Computed values

We ran revTPSS on CaPd2As2P2 (space group Immm) and found that its electronic density of states near the Fermi level (within about 0.4 eV) is 0.252 states/eV per atom.
When CsKNaLiTe2 (space group Pmm2) is calculated with HISS, the calculated band gap is 3.13 eV.
We ran DFT-r2SCAN on MnFeSi8 (manganese iron silicide) (space group Cmmm) and found that its electronic density of states near the Fermi level (within about 0.4 eV) is 0.330 states/eV per atom, its spin polarisation in the vicinity of the Fermi level is -12.77 %, its frequency of the highest optical mode at Γ in the computed cell is 442.0 cm^-1, its highest spin magnetic moment among all atomic sites is 1.393 Bohr magnetons and its mixing enthalpy with respect to I4/mmm FeSi4 and I4/mmm MnSi4 is 2.563 meV/atom.
We ran DFT (LDA) on CsKH2Cl4 (space group I422) and found that its V/N is 24.3 A^3/atom.
We ran MACE-MPA-0 (machine-learned potential) on Ru4CoNi5 intermetallic (space group P2/m) and found that its V/N is 12.4 A^3/atom.
We ran DFT-r2SCAN on Mo2Pt3Ni intermetallic (space group P-6m2) and found that its min. optical phonon freq. at Γ (imag. as negative) is 53.92 cm^-1.
We ran DFT (LDA) on Cd4SSeTe2 (space group Amm2) and found that its V/N is 29.2 A^3/atom.
We ran r2SCAN+D3(BJ) on rhombohedral ZnIn2S4 (biaxially strained by +1.5% in the (0001) plane) and found that its V/N is 23.0 A^3/atom. Experiment gives unstrained ZnIn2S4 (R3m) a volume of 22.65 Å³/atom (diffraction).